According to rev-vdW-DF2, LuOBr (space group Pmmn) has a volume per atom of 22.8 Å^3/atom. In the lab, LuOBr (P4/nmm) shows a volume of 19.73 Å³/atom (293 K, diffraction). According to r2SCAN+rVV10, Hf2Te2V (space group I4/mmm, no. 139) has a volume per atom of 23.5 Å^3/atom. According to HSE06, Li2BaAg2S3 (space group P-4m2) has a calculated band gap of 2.22 eV. According to r²SCAN, AsCMn3 (space group P-4m2, no. 115) has a magnetization M of 0.00 Bohr magnetons per atom. At the r²SCAN level, AgMgSc (space group P4/nmm, no. 129) shows a maximum local magnetic moment of 0.49 μB, a magnetization of 0.18 T, a Fermi-level spin polarization magnitude of 33 % and an energy of the lowest non-ferromagnetic order relative to the ferromagnetic state of 2 meV per magnetic atom. According to PBEsol, harmonic, Br3CsSr (space group Cmcm, no. 63) (element: Cs) has a minimum PBEsol ω_opt at Γ (< 0 if imaginary) of 30 1/cm, an ω_max(Γ) (PBEsol, no NAC) of 156 1/cm, a minimum phonon wavenumber over wave vectors that double the unit cell (DFT-PBEsol, negative when imaginary) of 17 1/cm, a most negative imaginary-mode wavenumber calculated with the PBEsol functional (0 if none) of 0 1/cm, a maximum phonon frequency (PBEsol) of 185 1/cm and an average phonon wavenumber in GGA-PBEsol of 79 1/cm. At the r²SCAN level, TlAg3O3 (space group P63/m) shows a calculated band gap of 0.00 eV. At the r2SCAN+D4 level, Ge2H3Br2 (space group R3) shows a volume per atom of 22.9 Å^3/atom. At the r²SCAN level, OZr6 (space group R-3, no. 148) shows a crystallographic density Dx of 6.54 g/cm^3, a formation energy ΔEcp relative to the most competing phases of -5 meV atom⁻¹, an atomization energy per atom of 6.16 eV/atom and a total density of states (TDOS) at EF of 0.41 per eV per atom. According to PBE, KMo4N3O3 (space group P-4m2, no. 115) has a shear modulus of 126 GPa and a Young's modulus of 316 GPa. According to HSE06, RbKMg2H6 (space group P4/mmm) has a magnetization M of 0.00 Bohr magnetons per atom. According to PBE, CuNaTe (space group F-43m, no. 216) has a crystallographic density Dx of 5.30 g/cm^3, a formation energy ΔEcp relative to the most competing phases of 94 meV atom⁻¹ and an atomization energy per atom of 2.75 eV/atom.